Compound	Space group	Case	Theory	Remark	low-frequency dielectric constant	lab value
Cs2RbGaF6	Fm-3m	-	DFT-r2SCAN	-	7.7	-
barium titanium oxide (BaTiO3)	R-3	-	SOGGA	-	17.2	BaTiO3 (P4mm): static permittivity = 1200 (298 K)
Cs2S2O5	P1	-	DFT-PBEsol	-	6.2	-
brookite titanium(IV) oxide	Pbca	-	DFT-PBEsol	-	64.4	static permittivity = 80 (brookite, natural mineral sample)
zinc(II) sulfide (ZnS)	P63mc	at a pressure of 2.5 GPa	DFT-PBEsol	-	8.7	ZnS (F-43m) at ambient pressure: static permittivity = 8.9 (300 K, oscillator fit to infrared reflectivity)
MgGeS2	R-3m	-	DFT-PBEsol	doubtful	83.3	-
zinc telluride (ZnTe)	P42/mnm	-	SOGGA11	-	9.3	ZnTe (F-43m): static permittivity = 10.1 (300 K)
Rb2SrCd2O4	C2/m	-	DFT-r2SCAN	-	9.1	-
Mg2ZrO4	Imma	-	DFT-r2SCAN	-	13.0	-
Ba2ZnH6	P-3m1	(0001) biaxial strain, ε = -1.2%	DFT-r2SCAN	-	15.0	-
dimagnesium silicate (Mg2SiO4)	Fd-3m	(110) biaxial strain, ε = +2%	DFT-r2SCAN	-	8.1	unstrained Mg2SiO4 (Pnma): static permittivity = 6.4 (ceramic, at 8 GHz)
Ba2LaNbO6	C2/m	ε_[010] = +2%, uniaxial	DFT-r2SCAN	-	58.1	unstrained Ba2LaNbO6 (C2/m): static permittivity = 45 (Hakki-Coleman resonator)